Calculated properties

When tetragonal InAlB2As4 in I-42m is calculated with MACE-MPA-0 (machine-learned potential), the K_0 is 76 GPa.
We ran PET-MAD-S 1.6+D3(BJ) (machine-learned potential) on trigonal scandium gallium fluoride Sc2GaF9 in P-3m1 (uniaxial [0001] strain of -1.2%) and found that its volume is 15.2 Å³ per atom.
When hexagonal CeCu2Al3 intermetallic in P6/mmm is calculated with HSE, the magnetization M is 0.19 μB/atom.
We ran r²SCAN on AgSn2Se3 in Immm (+2% biaxial strain in the (001) plane) and found that its electronic DOS in a window of about ±0.2 eV centered on the Fermi energy is 0.352 states/eV per atom, its strain-induced change in total energy is 5.510 meV per atom and its half-trace of the in-plane stress tensor (compression negative) is 1.835 GPa.
When orthorhombic cesium potassium palladium hydride Cs3KPd2H4 in Amm2 is calculated with GGA-PBEsol, the K_0 is 15 GPa.
When rhombohedral Ca4Au4Si3Ge in R3 is calculated with HSE, the volume is 22.9 Å³ per atom.
When rhombohedral Ge7SSe5Te in R3m is calculated with HSE (remark: doubtful: it includes the strain energy of another functional's geometry), the E_f is -0.14 eV per atom.
When rhombohedral Ag7Cu intermetallic in R-3m (biaxial ε_∥ = -3%, (0001) plane) is calculated with MEAM (force field), the volume is 15.7 Å³ per atom.
When orthorhombic calcium tin fluoride Ca3SnF2 in Cmcm (at a pressure of 1 GPa) is calculated with optPBE-vdW, the calculated VBM–CBM gap is 1.07 eV.
When orthorhombic BaAuSn intermetallic in Pnma is calculated with PET-OMat-S (machine-learned potential), the wavenumber of the lowest-lying optical phonon at the Brillouin zone centre (negative if imaginary) is 34.68 cm⁻¹.
We ran GGA-PBEsol on tetragonal beryllium gold fluoride BeAu2F4 in I-42m and found that its reflectivity at 589 nm is 13.28 %, its n(589 nm) is 2.082, its 589 nm extinction coefficient is 0.324, its n(193 nm) is 1.567 and its 193 nm extinction coefficient is 0.684.
When trigonal cobalt gallium germanide Co2Ga2Ge in P-3m1 (biaxial ε_∥ = -2%, (0001) plane) is calculated with N12, the calculated VBM–CBM gap is 0.00 eV.
When orthorhombic Ca8Pd6CuAg intermetallic in Fmm2 (biaxial ε_∥ = -3%, (100) plane) is calculated with r²SCAN, the lattice parameter a is 8.247 Å, the lattice parameter b is 8.521 Å, the c is 21.14 Å, the ρ is 5.056 g/cm3, the average nearest-neighbor distance is 2.802 Å and the min. Cu–1NN distance is 2.513 Å.
We ran HSE06+D3(BJ) on rhombohedral ordered Sb2Se1.5Te1.5 in R-3m and found that its calculated E_g (direct) is 0.212 eV.
We ran r²SCAN on wurtzite InN in P63mc and found that its wavenumber of the lowest-lying optical phonon at the Brillouin zone centre (negative if imaginary) is 87.14 cm⁻¹.
We ran LDA on rhombohedral cadmium metastannate (uniaxial [11-20] strain of -2%) and found that its volume is 12.7 Å³ per atom.
When trigonal lutetium copper mercury arsenide LuCuHgAs2 in P3m1 is calculated with GGA-PBEsol, the E_f is -0.47 eV per atom.
We ran GGA-PBEsol on Ni3PtCu4 in P2/m and found that its volume is 11.5 Å³ per atom.
When orthorhombic Fe3Ir13 intermetallic in Amm2 is calculated with r2SCAN+rVV10, the magnetization M is 0.63 μB/atom.
We ran PBEsol+DMFT on Pb4MnSe2Te3 in I4mm (-1.2% biaxial strain in the (001) plane) (remark: not the ground state) and found that its largest long-lived d-shell local moment in the paramagnetic state is 4.846 Bohr magnetons and its max. d-shell μ_inst is 4.862 Bohr magnetons.
When Cd3Be2SSe4 in R3m is calculated with MACE-MPA-0 (machine-learned potential), the E_f is -0.60 eV per atom.
Experiment gives PbCl2 (Pnma) a volume of 25.91 Å³/atom (diffraction). When cotunnite (lead(II) chloride) is calculated with PET-OMAD-S (machine-learned potential), the volume is 25.6 Å³ per atom.
When Pb4Sn3S6Se in Cm (+2% uniaxial strain along [010]) is calculated with GGA-PBEsol, the strain-induced change in total energy is 1.800 meV per atom and the uniaxial tensile stress (negative in compression) is 1.227 GPa.
We ran HSE on RbMoBr6 in R-3m and found that its magnetization M is 0.12 μB/atom.
When trigonal barium niobium titanium oxide Ba3Nb2TiO9 in P-3m1 (at a pressure of 10 GPa) is calculated with GGA-PBEsol, the electronic DOS in a window of about ±0.4 eV centered on the Fermi energy is 0.212 states/eV per atom.
When monoclinic ScAg5 intermetallic in C2/m is calculated with PET-MAD-S 1.6 (machine-learned potential), the K_0 is 86 GPa.
We ran MS-B86bl on monoclinic molybdenum zirconium nitride MoZr5N5 in C2/m and found that its electronic DOS in a window of about ±0.4 eV centered on the Fermi energy is 0.492 states/eV per atom.
We ran MACE-MPA-0 (machine-learned potential) on tetragonal Zr3RuZn2 intermetallic in I4/mmm (ordered, space group I4/mmm, 67% unlike pairs) and found that its volume is 18.2 Å³ per atom.
When InGa3N2As2 in Cmm2 is calculated with GGA-PBEsol, the volume is 17.5 Å³ per atom.
When tetragonal NaAgTlPO4 in I-4 is calculated with WC, the effective mass of electrons is 0.61 m_e.
When TiW2Al5 in P4/mmm (-0.5% uniaxial strain along [110]) is calculated with MACE-MPA-0 (machine-learned potential), the strain-induced change in total energy is 0.302 meV per atom and the uniaxial tensile stress (negative in compression) is -1.312 GPa.
We ran GGA-PBEsol on rhombohedral In6AlAs6P in R3m (biaxial ε_∥ = -3%, (0001) plane) and found that its strain-induced change in total energy is 19.68 meV per atom and its half-trace of the in-plane stress tensor (compression negative) is -4.012 GPa.